Computed values

Pt4Se5Te3 [P3m1], +1% uniaxial strain along [1-100]
functional: PBE+D3(BJ)
a: 3.913 Å
cell length c: 19.47 Å
ρ: 10.09 g/cm³
average nearest-neighbor distance: 2.594 Å
shortest Te nearest-neighbour distance: 2.638 Å
longest Te bond length in the first coordination shell: 2.678 Å

FeRhPd2 [Fm-3m]
functional: BLYP
volume: 16 Å³ per atom

magnesium nickel titanium oxide (MgNiTi2O6) [R3], +1% biaxial strain in the (0001) plane
functional: SevenNet-l3i5+D3(BJ) (machine-learned potential)
volume: 10 Å³ per atom

HfO2 [P42/nmc], +1% uniaxial strain along [001]
functional: PET-OMat-S (machine-learned potential)
volume: 11 Å³ per atom
experiment: unstrained HfO2 (P21/c): volume = 11.53 Å³/atom (diffraction)

copper scandium oxide (CuScO2) [P4/mmm]
functional: DFT-LDA
formation enthalpy: -2.1 eV/atom

Cr2F3Cl3, freestanding sheet, +2.4% uniaxial strain in its plane, at right angles to a shortest lattice vector
functional: DFT (PBE)
remark: doubtful
ionization potential (IP): 6.3 eV

GeSi7 [R3m], +0.8% biaxial strain in the (0001) plane
functional: GFN1-xTB (tight binding)
CBM effective mass: 0.31 m₀

yttrium hafnium titanium oxide (Y2HfTiO7) [Cm], +0.5% biaxial strain in the (100) plane
functional: PET-OMAD-S (machine-learned potential)
strain energy: 0.265 meV per atom
average of the two in-plane principal stresses (tension taken as positive): 0.576 GPa

Hf2CSi [Pmc21]
functional: DFT (r2SCAN)
formation enthalpy: -0.4 eV/atom

GeSn2C3 [C2/m]
functional: PET-OMAD-S (machine-learned potential)
lowest q = 0 optical phonon frequency ν_opt (minus sign if imaginary): 39.18 1/cm

barium silver silicide (Ba2AgSi3) [Fddd]
functional: DFT (PBE)
volume: 27 Å³ per atom
experiment: volume = 26.30 Å³/atom (diffraction)

Cs2Tl2I3Cl3 [R3m], -0.5% biaxial strain in the (0001) plane
functional: DFT (PBEsol)
calculated minimum direct energy gap: 0.895 eV

Li2TaOsS6 [R3]
functional: MACE-MPA-0 (machine-learned potential)
formation enthalpy: -0.6 eV/atom

RuCuAl4 intermetallic [Cmmm], -1% biaxial strain in the (100) plane
functional: DFT (r2SCAN)
longest Al bond length in the first coordination shell: 3.133 Å
(100) out-of-plane strain: 0.869 %

Zr5C2N3 [C2/m], +5.4% shear strain between [010] and [100]
functional: DFT (PBE)
D(E) averaged from about 0.2 eV below to about 0.2 eV above EF: 0.250 states/eV per atom
strain energy: 21.42 meV per atom
shear stress: 10.17 GPa

Ga3AlP2As2 [P-4m2]
functional: SevenNet-l3i5 (machine-learned potential)
formation enthalpy: -0.4 eV/atom

MnNiSbI [P3m1]
functional: DFT-LDA
magnetic moment per atom: 0.8 μB/atom

InAl2AsBi2 [Cm], on the lattice of InAl2AsSb2
functional: PET-MAD-S 1.6 (machine-learned potential)
remark: without LO-TO splitting
maximum zone-center phonon frequency (no LO-TO splitting): 357 1/cm

GeTi3O8 [P312], -4.5% uniaxial strain along [0001]
functional: DFT (r2SCAN)
calculated minimum direct energy gap: 4.119 eV

TaAl intermetallic [P4/mmm], +2% uniaxial strain along [001], other dimensions held
functional: DFT (PBEsol)
average nearest-neighbor distance: 2.803 Å
shortest Ta nearest-neighbour distance: 2.803 Å
longest Ta bond length in the first coordination shell: 2.908 Å

cesium lithium tantalum oxide (CsLiTa2O6) [Fm-3m]
functional: DFT (PBE)
CBM effective mass: 0.41 m₀

CrZnSe2 [P3m1]
functional: DFT (PBEsol)
magnetic moment per atom: 1.0 μB/atom

Ge2SiN4 [P21/m], -2.4% biaxial strain in the (010) plane, other dimensions held
functional: SevenNet-l3i5+D3(BJ) (machine-learned potential)
strain energy: 20.28 meV per atom
average of the two in-plane principal stresses (tension taken as positive): -12.02 GPa

copper tin oxide (CuSnO2) [P4mm]
functional: DFT-LDA
remark: doubtful: it relaxed to a cell whose proportions differ from the given one's by over 8%
formation enthalpy: -1.1 eV/atom